DFT-HSE06 run on CdHgSe2 (space group P3m1), -4.5% biaxial strain in the (11-20) plane, other dimensions held finished: calculated band gap E_g = 0.52 eV
PBE+D3(BJ) run on corderoite (Hg3S2Cl2) (space group I213) finished: calculated band gap E_g = 1.97 eV; vs experiment: band gap 2.56 eV (indirect)
DFT-HSE06 run on InAl5N3As3 (space group P3m1), on the lattice of InAl5N3P3 finished: calculated band gap E_g = 0.00 eV
DFT-PBE run on LaAlP2 (space group P3m1) finished: calculated band gap E_g = 0.51 eV
PBE0 run on Ge5Si (space group P3m1), at 1.5 GPa finished: calculated band gap E_g = 1.72 eV
GW (G₀W₀@PBE) run on hexagonal diamond silicon (space group P63/mmc) finished: calculated band gap E_g = 1.00 eV; vs experiment: band gap 1.2 eV (4-layer polytype, optical transmission)
HSE06@PBE run on tantalum niobium oxide (TaNbO5) (space group P2/m) finished: calculated band gap E_g = 3.77 eV
DFT-PBE run on LaFeO3 (space group R3m) finished: calculated band gap E_g = 0.63 eV